DFT results

1. Ga2TeSe (P-6m2): HSE06@PBE calculated band gap 0.8 eV; vs measured: GaTe0.5Se0.5 (alloy, monoclinic, C2/m): band gap 1.8 eV (nanostructure, photoluminescence)
2. rutile SnO2 (P42/mnm), +1.5% biaxial strain in the (110) plane: GW (G₀W₀@PBE) calculated band gap 2.1 eV; vs measured: unstrained SnO2 (tetragonal, P42/mnm): band gap 3.6 eV
3. cobalt nickel tin silicide (CoNiSnSi) (P4mm), keeping the CoNiGeSi lattice: LAK calculated band gap 0.0 eV
4. scandium indium aluminum nitride (Sc2InAlN4) (P2/m), uniaxially strained by +2.25% along [001]: HSE calculated band gap 2.6 eV
5. intermetallic LuReNiAl (F-43m), under biaxial strain of +3.6% in the (001) plane: r²SCAN calculated band gap 0.0 eV
6. LaB2O4Cl (P-1), at 4 GPa: HSE06@PBE calculated band gap 7.7 eV
7. GeSe2 (I-42d), +3% uniaxial strain along [001]: r2SCAN+D3(BJ) calculated band gap 1.9 eV; vs measured: unstrained GeSe2 (amorphous): optical gap 2.18 eV (298 K, Tauc gap)
8. lithium gallium oxide (Pna2_1): HSE06@PBE calculated band gap 4.8 eV; vs measured: band gap 5.6 eV (powder, optical band gap)
9. α-sodium hydroxide: GW (G₀W₀@LDA) calculated band gap 5.8 eV
10. zirconium germanate (Cmmm): PW91 calculated band gap 1.4 eV
11. MnFePtNi (Pmmm), -1.5% uniaxial strain along [100]: DFT-LDA calculated band gap 0.0 eV
12. scandium indium aluminum nitride (Sc2In2AlN5) (Imm2), shear strain of +6.75% between the [100] and [010] directions: GGA-PBE calculated band gap 1.1 eV